First-principles data

Calculations on Cu5Ag (P4/mmm, tetragonal) (pressure: 20 GPa) with EAM (force field) (remark: without LO-TO splitting) yield a maximum zone-center phonon frequency (no LO-TO splitting) of 315 cm^-1.
With r²SCAN+D3(BJ), we obtain for K2CdGeS4 (C2) (remark: without LO-TO splitting) a maximum zone-center phonon frequency (no LO-TO splitting) of 390 cm^-1.
Calculations on zircon-type VScO4 (I41/amd, tetragonal) (pressure: 8 GPa) with optB88-vdW (remark: without LO-TO splitting) yield a maximum zone-center phonon frequency (no LO-TO splitting) of 955 cm^-1. In experiments on VScO4 (I41/amd) at ambient pressure, the highest zone-centre phonon is 914.2 cm⁻¹ (powder, Raman).
With optB88-vdW, we obtain for HgF2 (Pnma) (remark: without LO-TO splitting) a maximum zone-center phonon frequency (no LO-TO splitting) of 373 cm^-1.
Calculations on AgAuSe4 (P2/c, monoclinic) with DFT-r2SCAN (remark: without LO-TO splitting) yield a maximum zone-center phonon frequency (no LO-TO splitting) of 244 cm^-1.
Calculations on hexagonal SnNi3 (uniaxial strain ε = +2.4% along [1-100]) with MACE-MPA-0 (machine-learned potential) (remark: without LO-TO splitting) yield a maximum zone-center phonon frequency (no LO-TO splitting) of 238 cm^-1.
Calculations on CeFeGe3 (I4mm) (+2% uniaxial strain along [001], other dimensions held) with DFT-r2SCAN (remark: without LO-TO splitting) yield a maximum zone-center phonon frequency (no LO-TO splitting) of 313 cm^-1.
Calculations on Ru2O3 (R-3c, rhombohedral) with DFT-PBEsol (remark: without LO-TO splitting) yield a maximum zone-center phonon frequency (no LO-TO splitting) of 608 cm^-1.
Calculations on RhV (P2/m, monoclinic) with DFT-r2SCAN (remark: without LO-TO splitting) yield a maximum zone-center phonon frequency (no LO-TO splitting) of 294 cm^-1.
Calculations on ordered InTe0.5S0.5 (Pmn21, orthorhombic) with PET-OMAD-S (machine-learned potential) (remark: without LO-TO splitting) yield a maximum zone-center phonon frequency (no LO-TO splitting) of 276 cm^-1.
With PET-MAD-S 1.6 (machine-learned potential), we obtain for BaFrF3 (R3c, rhombohedral) (remark: without LO-TO splitting) a maximum zone-center phonon frequency (no LO-TO splitting) of 394 cm^-1.
With DFT-r2SCAN, we obtain for B4 MgO (remark: without LO-TO splitting) a maximum zone-center phonon frequency (no LO-TO splitting) of 540 cm^-1. Experiment gives MgO (rocksalt, Fm-3m) a highest zone-centre phonon of 396 cm⁻¹ (single crystal, 300 K, infrared spectroscopic ellipsometry).
Calculations on Ge7C (Pmm2, orthorhombic) with GFN1-xTB (tight binding) (remark: without LO-TO splitting) yield a maximum zone-center phonon frequency (no LO-TO splitting) of 438 cm^-1.
With CHGNet 0.3.0 (machine-learned potential), we obtain for Tl3In2Cl2Br3 (Cm) (+1.2% biaxial strain in the (001) plane) (remark: without LO-TO splitting) a maximum zone-center phonon frequency (no LO-TO splitting) of 110 cm^-1.
Calculations on Sn2AuPd2 (P3m1, trigonal) (pressure: 3 GPa) with PET-OMat-S (machine-learned potential) (remark: without LO-TO splitting) yield a maximum zone-center phonon frequency (no LO-TO splitting) of 204 cm^-1.
With DFT (LDA), we obtain for kesterite SnZnAg2Te4 (biaxial ε∥ = +2.25%, (001) plane) (remark: without LO-TO splitting) a maximum zone-center phonon frequency (no LO-TO splitting) of 181 cm^-1.
Calculations on Cu3PtRh2 (Amm2, orthorhombic) (under +2.25% shear between [100] and [010]) with DFT-PBEsol (remark: without LO-TO splitting) yield a maximum zone-center phonon frequency (no LO-TO splitting) of 242 cm^-1.
Calculations on NiSbAs (Pmn21, orthorhombic) with DFT-r2SCAN (remark: without LO-TO splitting) yield a maximum zone-center phonon frequency (no LO-TO splitting) of 263 cm^-1.
Calculations on Mo2TaN (Cmmm, orthorhombic) with DFT-r2SCAN (remark: without LO-TO splitting) yield a maximum zone-center phonon frequency (no LO-TO splitting) of 610 cm^-1.
With PET-OMat-S (machine-learned potential), we obtain for Cu3WAs2 (P-4m2) (on the lattice of CrCu3As2) (remark: without LO-TO splitting) a maximum zone-center phonon frequency (no LO-TO splitting) of 274 cm^-1.
Calculations on VGe2 (I4/mmm, tetragonal) (under +3.6% shear between [001] and [110]) with DFT-HSE06 (remark: without LO-TO splitting) yield a maximum zone-center phonon frequency (no LO-TO splitting) of 264 cm^-1.
Calculations on orthorhombic NiGe (Pnma, orthorhombic) (uniaxial strain ε = -2% along [001]) with PET-OMAD-S (machine-learned potential) (remark: without LO-TO splitting) yield a maximum zone-center phonon frequency (no LO-TO splitting) of 280 cm^-1.
With DFT-r2SCAN, we obtain for ordered In0.125Sc0.125Al0.75N (P3m1, trigonal) (remark: without LO-TO splitting) a maximum zone-center phonon frequency (no LO-TO splitting) of 864 cm^-1.
With DFT-HSE06, we obtain for CdPb6STe6 (R3m, rhombohedral) (biaxial ε∥ = -1.5%, (0001) plane) (remark: without LO-TO splitting) a maximum zone-center phonon frequency (no LO-TO splitting) of 196 cm^-1.
Calculations on SnGe5S2Te4 (Cm, monoclinic) (uniaxial strain ε = +1% along [100]) with DFT-r2SCAN (remark: without LO-TO splitting) yield a maximum zone-center phonon frequency (no LO-TO splitting) of 227 cm^-1.
With PET-MAD-S 1.6 (machine-learned potential), we obtain for ordered CdS0.5Se0.25Te0.25 (I-42m, tetragonal) (remark: without LO-TO splitting) a maximum zone-center phonon frequency (no LO-TO splitting) of 261 cm^-1.
Calculations on YAg4Al (F-43m) with DFT-PBEsol (remark: without LO-TO splitting) yield a maximum zone-center phonon frequency (no LO-TO splitting) of 270 cm^-1.
Calculations on InBPSb (Pmm2, orthorhombic) with HSE12s (remark: without LO-TO splitting) yield a maximum zone-center phonon frequency (no LO-TO splitting) of 800 cm^-1.
With HSE06+D3(BJ), we obtain for HgLiBr3 (C2/m, monoclinic) (remark: without LO-TO splitting) a maximum zone-center phonon frequency (no LO-TO splitting) of 292 cm^-1.
Calculations on PbSi7C2Ge6 (Imm2, orthorhombic) (uniaxial strain ε = -0.8% along [001]) with DFT-r2SCAN (remark: without LO-TO splitting) yield a maximum zone-center phonon frequency (no LO-TO splitting) of 635 cm^-1.
Calculations on Ga4PN2Sb (P-4m2, tetragonal) with DFT (LDA) (remark: without LO-TO splitting) yield a maximum zone-center phonon frequency (no LO-TO splitting) of 515 cm^-1.
Calculations on Nb4TiTaSi4 (P4/m, tetragonal) ((001) biaxial strain, ε∥ = +1%, ε⊥ = 0) with DFT-PBEsol (remark: without LO-TO splitting) yield a maximum zone-center phonon frequency (no LO-TO splitting) of 464 cm^-1.